First-principles data

Within HSE06+D3(BJ), a sheet of W4SnS10 (Cm) (1 layer) is found to have a calculated E_g (direct) of 0.317 eV. YTaO4(100) (Pmn21, No. 31) (7.1 Å film) was studied in HSE06, where its calculated E_g (direct) equals 4.946 eV. Experiment gives bulk YTaO4 (C2/c) a band gap of 5.0 eV (transmittance). Within HISS+SOC, the (010) surface of KCaBrI2 (P21/m) (9.2 Å film) is found to have a calculated E_g (direct) of 4.953 eV. ordered Sc0.8Ga0.2N(010) (Immm, No. 71) (6.7 Å film) was studied in PBEsol, where its calculated E_g (direct) equals 0.555 eV. Cu2HfS3(110) (C2/m, No. 12) (10.8 Å film) was studied in HSE06, where its calculated E_g (direct) equals 1.828 eV. Within HSE12s, MgAgP (F-43m) is found to have a calculated E_g (direct) of 0.809 eV and a hole effective mass (harmonic mean over directions) of 0.176 m_0. LaSbO4 (C2/c, No. 15) was studied in HSE06, where its calculated E_g (direct) equals 4.275 eV. An ultrathin sheet of beta-CuI (P-3m1, No. 164) (2 layers) was studied in HISS+SOC, where its calculated E_g (direct) equals 3.349 eV and its hole effective mass (harmonic mean over directions) equals 0.389 m_0. When bulk CuI (zincblende, F-43m) is measured, the band gap is 3.1 eV. RbH2OF (Pnma, No. 62) was studied in HISS, where its calculated E_g (direct) equals 8.416 eV. The (010) surface of Ba2SeTe (Pmmn) (10.2 Å film) was studied in HSE06, where its calculated E_g (direct) equals 2.448 eV. Within HSE06+D3, a sheet of InSb3STe5 (Cm) (2 layers) is found to have a calculated E_g (direct) of 0.859 eV. ordered Mg0.5Cd0.5Te(010) (C2/m, No. 12) (8.4 Å film) was studied in HSE06, where its calculated E_g (direct) equals 1.006 eV. Cd2SnO4(010) (C2/m, No. 12) (8.2 Å film) was studied in HSE06, where its calculated E_g (direct) equals 2.230 eV. The (010) surface of PbCd2SeTe2 (Cm) (9.0 Å film) was studied in HSE06, where its calculated E_g (direct) equals 2.122 eV. Within rVV10, an ultrathin sheet of MgSnO2 (Pmm2, No. 25) (1 layer) is found to have a calculated E_g (direct) of 2.407 eV. Within N12-SX, MgAg2SiSSe3(010) (Cm, No. 8) (16.2 Å film) is found to have a calculated E_g (direct) of 2.366 eV. Ca2Ti2SnO8(110) (C2/m, No. 12) (10.5 Å film) was studied in r2SCAN, where its calculated E_g (direct) equals 3.502 eV. Within HSE06, Sr5CaO6(010) (C2/m, No. 12) (5.4 Å film) is found to have a calculated E_g (direct) of 2.073 eV. The (100) surface of Zn3SSeTe (Imm2) (6.0 Å film) was studied in r2SCAN+D3(BJ), where its calculated E_g (direct) equals 1.975 eV. The (110) surface of Cs4KAu5 (P4/mmm) (11.7 Å film) was studied in PBEsol, where its calculated E_g (direct) equals 0.791 eV. ScInSe2(11-20) (R-3m, No. 166) (7.7 Å film) was studied in HSE06, where its calculated E_g (direct) equals 1.923 eV. An ultrathin sheet of Ge2AlTaO6 (R3, No. 146) (1 layer) was studied in mTASK, where its calculated E_g (direct) equals 4.368 eV. Within evGW0@r2SCAN, a sheet of TeSe2 (C2) (3 layers) is found to have a calculated E_g (direct) of 2.567 eV. Cs3H2F(001) (Immm, No. 71) (13.0 Å film) was studied in LDA, where its calculated E_g (direct) equals 2.296 eV. In2GaP2Sb (Imm2) was studied in HSE06, where its calculated E_g (direct) equals 1.040 eV. Within HSE06, an ultrathin sheet of MgTeMoO6 (P21212, No. 18) (2 layers) is found to have a calculated E_g (direct) of 4.368 eV and a hole effective mass (harmonic mean over directions) of 2.957 m_0. Rb3TaSe2Po2(110) (Fmm2, No. 42) (21.2 Å film) was studied in HSE06, where its calculated E_g (direct) equals 2.204 eV. Ag2GeSTe2(010) (Cmc21, No. 36) (7.3 Å film) was studied in r2SCAN, where its calculated E_g (direct) equals 0.878 eV. The (11-20) surface of Mg2Cd3S3Te2 (R3m) (8.5 Å film) was studied in sX-LDA, where its calculated E_g (direct) equals 2.011 eV. Within BEEF-vdW, SrWO4(110) (Cmc21, No. 36) (11.2 Å film) is found to have a calculated E_g (direct) of 3.367 eV. Within N12-SX, Ba2SbSnP(100) (P21/m, No. 11) (7.4 Å film) is found to have a calculated E_g (direct) of 0.949 eV. Within HSE06+D3, an ultrathin sheet of NaTaBr6 (C2/m, No. 12) (1 layer) is found to have a calculated E_g (direct) of 3.038 eV and a hole effective mass (harmonic mean over directions) of 2.110 m_0.